Simulation summary

We ran DFT (PBEsol) on InAlP2 [R3m] (+2% biaxial strain in the (11-20) plane) and found that its minimum optical phonon frequency ω_min at the Γ point (imaginary modes negative) is 47.94 cm⁻¹.

Experimentally, Al1 B2 (P6/mmm) has a highest zone-centre phonon of 980 cm⁻¹ (hexagonal Al1 B2-type, Raman scattering). We ran SG4 on Al1 B2 [P6/mmm] (remark: without LO-TO splitting) and found that its highest optical phonon frequency at Γ is 993 cm⁻¹.

We ran r2SCAN meta-GGA on Au6 Ga3 Nb1 Ta2 [Cmmm] and found that its volume is 17.1 A^3/atom.

We ran PET-OMat-S+D3(BJ) (machine-learned potential) on Au1 K1 [P-6m2] and found that its volume is 35.7 A^3/atom.

When ordered Mg0.5Zn0.5Te [R3m] is calculated with HSE06 hybrid DFT, the theoretical direct band gap is 2.274 eV.

We ran DFT-LDA on La2Y3Ta2O12 [C2/m] (remark: doubtful: it includes the strain energy of another functional's geometry) and found that its formation enthalpy is -3.70 eV/atom.

When In1 Pd1 Pt1 Y1 [F-43m] is calculated with BEEF-vdW, the minimum optical phonon frequency ω_min at the Γ point (imaginary modes negative) is 69.94 cm⁻¹.

We ran CHGNet 0.3.0 (machine-learned potential) on Al1 As2 B1 [R3m] (-3% uniaxial strain along [1-100]) (remark: doubtful: it relaxed to a cell whose proportions differ from the given one's by over 8%) and found that its minimum optical phonon frequency ω_min at the Γ point (imaginary modes negative) is 64.97 cm⁻¹.

We ran rev-vdW-DF2 on As1 B1 Ga1 N1 [Amm2] and found that its hole effective mass mh* harmonically averaged over directions is 0.289 mₑ, its Hill shear modulus is 31.51 GPa, its isotropic Young's modulus in the Voigt–Reuss–Hill (VRH) scheme is 84.19 GPa, its Hill-averaged Poisson ratio is 0.336 and its longitudinal acoustic velocity (polycrystalline average) is 5.504 km s⁻¹.

When Ag2 Br4 Cl2 Hf1 [C2/m] is calculated with r2SCAN meta-GGA, the mass density is 5.005 g/cm^3, the average distance from each atom to its closest neighbor is 2.557 Å, the a is 11.71 Å, the lattice constant b is 7.477 Å, the length of lattice vector c is 6.699 Å and the β (conventional cell) is 117.4 degrees.

We ran DFT (PBEsol) on O4 Pb1 Si1 [P222_1] and found that its theoretical direct band gap is 1.522 eV.

When Cu2 Mg3 Rh1 [P-3m1] is calculated with DFT (PBEsol), the ρ0λ along c is 8.791 10⁻¹⁶ Ω m².